Simulation summary

As measured, HfO2 (P21/c) at ambient pressure has a volume of 11.53 Å³/atom (diffraction). When rutile HfO<sub>2</sub> (at 2.5 GPa) is calculated with DFT-HSE06, the mean atomic volume is 12.4 Å³ per atom.
In the lab, BiCrO3 (C2/c) shows a volume of 11.79 Å³/atom (130 K, diffraction). When BiCrO<sub>3</sub> [R-3c] is calculated with PBE0 (remark: not the ground state), the mean atomic volume is 11.5 Å³ per atom.
Measurements on WRh3 (P63/mmc) at ambient pressure find a volume of 14.00 Å³/atom (diffraction). When WRh<sub>3</sub> [I4/mmm] (at 5 GPa) is calculated with DFT-HSE06, the mean atomic volume is 13.7 Å³ per atom.
When V<sub>2</sub>NbFe [P4/mmm] is calculated with MACE-MPA-0 (machine-learned potential), the mean atomic volume is 14.0 Å³ per atom.
When HgMg<sub>5</sub>S<sub>3</sub>Se<sub>3</sub> [P3m1] is calculated with PBE0, the mean atomic volume is 24.9 Å³ per atom.
As measured, NiSb (P63/mmc) has a volume of 17.28 Å³/atom (diffraction). We ran DFT-r2SCAN on breithauptite (NiSb) and found that its mean atomic volume is 17.1 Å³ per atom.
When half-Heusler LiZnAs [F-43m] (at 4.5 GPa) is calculated with DFT (LDA), the mean atomic volume is 15.4 Å³ per atom.
When CdHg2In3Sb3S3 [Cm] is calculated with DFT-HSE06 (remark: doubtful: this method may have relaxed the cell to another structure than the given one), the mean atomic volume is 31.4 Å³ per atom.
We ran PET-OMAD-S (machine-learned potential) on InPd [Pm-3m] and found that its mean atomic volume is 17.1 Å³ per atom.
We ran r2SCAN+D3(BJ) on ordered TiW<sub>0.5</sub>Mo<sub>0.5</sub>SSe<sub>3</sub> [Pmm2] ((010) in-plane biaxial strain of +1%) and found that its mean atomic volume is 20.8 Å³ per atom.
When MgSnSe<sub>2</sub> [P-3m1] is calculated with N12-SX, the mean atomic volume is 24.0 Å³ per atom.
We ran SevenNet-l3i5+D3(BJ) (machine-learned potential) on Na3LiO2 [P-4m2] and found that its mean atomic volume is 12.4 Å³ per atom.
We ran vdW-DF2 on TiPd<sub>2</sub> [I4/mmm] and found that its mean atomic volume is 16.8 Å³ per atom.
In experiments on unstrained Sn (Fd-3m), the volume is 34.19 Å³/atom (diffraction). We ran DFT-r2SCAN on alpha-Sn ((001) in-plane biaxial strain of +3%) and found that its mean atomic volume is 36.5 Å³ per atom.
We ran DFT-r2SCAN on ordered Zn<sub>0.8</sub>Hg<sub>0.2</sub>Se<sub>0.2</sub>Te<sub>0.8</sub> [I-4] and found that its mean atomic volume is 28.5 Å³ per atom.
We ran optB86b-vdW on ordered Mg<sub>0.25</sub>Cd<sub>0.75</sub>Te [P-43m] and found that its mean atomic volume is 34.8 Å³ per atom.
We ran DFT-r2SCAN on Hf<sub>4</sub>GeC<sub>3</sub> [Pm-3m] and found that its mean atomic volume is 14.3 Å³ per atom.
When TaW<sub>2</sub>MoAs<sub>4</sub> [Pmm2] is calculated with DFT-PBEsol, the mean atomic volume is 16.1 Å³ per atom.
We ran vdW-DF-cx on SrYAuS<sub>3</sub> [Cmcm] and found that its mean atomic volume is 22.2 Å³ per atom.
When ordered Sc<sub>0.25</sub>Ga<sub>0.25</sub>Al<sub>0.5</sub>N [P3m1] (-1% uniaxial strain parallel to [0001]) is calculated with DFT (LDA), the mean atomic volume is 11.3 Å³ per atom.
Experimentally, InCuO2 (R-3m) has a volume of 13.60 Å³/atom (diffraction). We ran PET-OMAD-S+D3(BJ) (machine-learned potential) on 2H-InCuO<sub>2</sub> [P6<sub>3</sub>/mmc] and found that its mean atomic volume is 13.4 Å³ per atom.
We ran AM05 on Sc2FeCuCo4C2 [I4/mmm] (at 4 GPa) and found that its mean atomic volume is 10.7 Å³ per atom.
When ordered CsAgCdTe<sub>1.5</sub>Se<sub>0.5</sub> [C2] is calculated with PET-OMAD-S (machine-learned potential), the mean atomic volume is 31.2 Å³ per atom.
When GaO [Immm] (+1.5% biaxial strain in the (001) plane) is calculated with PET-OMat-S (machine-learned potential), the mean atomic volume is 14.4 Å³ per atom.
When InAl<sub>2</sub>N<sub>3</sub> [P3m1] ((10-10) in-plane biaxial strain of +2.25%) is calculated with DFT-r2SCAN, the mean atomic volume is 12.4 Å³ per atom.
We ran r2SCAN+SOC on TaCu<sub>2</sub> [P6<sub>3</sub>/mmc] and found that its mean atomic volume is 13.8 Å³ per atom.
When RbZnGaBr<sub>6</sub> [P312] is calculated with DFT-HSE06, the mean atomic volume is 33.9 Å³ per atom.
When MgAl2Se2S2 [P2] is calculated with r2SCAN+D3(BJ)-ATM, the mean atomic volume is 23.2 Å³ per atom.
We ran BEEF-vdW on RuPt2 [P-3m1] and found that its mean atomic volume is 15.2 Å³ per atom.
When ordered CsLiSe<sub>0.5</sub>Te<sub>0.5</sub> [P4mm] is calculated with DFT-HSE06, the mean atomic volume is 32.3 Å³ per atom.
We ran DFT (LDA) on ordered Si<sub>0.5</sub>Sn<sub>0.5</sub> [P6<sub>3</sub>mc] (at 2 GPa) and found that its mean atomic volume is 25.1 Å³ per atom.
We ran MACE-MPA-0 (machine-learned potential) on PbCdSn<sub>2</sub>S<sub>4</sub> [P2/m] and found that its mean atomic volume is 24.4 Å³ per atom.